Calculated properties

GGA-PBEsol predicts that manganous sulfide (space group P6_3/mmc) (remark: not the ground state) has a net moment of 2.08 μB/atom.

r²SCAN gives Y2MnFeO6 (space group Fm-3m) (remark: doubtful: it includes the strain energy of another functional's geometry) an energy of formation of -2.68 eV/atom.

DFT-LDA predicts that Hf3Pt (space group P6_3/mmc) (at 5 GPa) has a computed band gap of 0.00 eV.

rigid-ion Morse (force field) predicts that CaZnO2 (space group P3m1) has a volume of 15.0 Å³/atom.

r²SCAN gives Bi2FeAlO6 (space group R3) (remark: not the ground state; doubtful) a hole mass (harmonic mean over directions) of 4.227 m_e.

r2SCAN+D3(BJ) gives In3Ga3S2Se4 (space group Cm) (-1% uniaxial strain along [100]) a mean electron mass of 0.16 m_e.

r²SCAN gives NbTi2W3N6 (space group P3m1) an energy of formation of -0.91 eV/atom.

MACE-MPA-0+D3(BJ) (machine-learned potential) gives ScInO3 (space group P63/mmc) a volume of 13.2 Å³/atom.

GGA-PBE gives Nb3Mn2CoB (space group Fd-3m) a volume of 14.0 Å³/atom.

GGA-PBE gives Mg2Cd2S3Se (space group Cmmm) (+2% biaxial strain in the (010) plane, other dimensions held) (remark: without LO-TO splitting) a top optical phonon of 266 cm-1.

DFT-LDA predicts that titanium orthosilicate (space group P2) (remark: doubtful: it includes the strain energy of another functional's geometry) has an energy of formation of -3.09 eV/atom.

LDA (VWN) gives niobium(IV) selenide (space group R-3m) a density of states within about 0.2 eV of the Fermi level of 0.594 states/eV per atom and a mean Fermi velocity of 4.737 10⁵ m/s.

PET-OMat-S (machine-learned potential) gives MgAl (space group Fd-3m) a volume of 19.5 Å³/atom.

GGA-PBEsol gives dititanium trioxide (space group R3m) a net moment of 0.14 μB/atom.

GGA-PBEsol gives Hf2TiO6 (space group I4/mmm) (at 4 GPa) a lattice constant a of 3.483 Å, a lattice constant c of 14.77 Å, a density of 9.282 g/cm³, a mean distance to the nearest neighbour of 2.124 Å, a shortest distance from Ti to its first shell of neighbours of 2.105 Å and a longest distance from Ti to its first shell of neighbours of 2.105 Å.

MACE-MPA-0 (machine-learned potential) gives 3C-carborundum (space group F-43m) a volume of 10.6 Å³/atom. Experimentally, it has a volume of 10.35 Å³/atom (diffraction).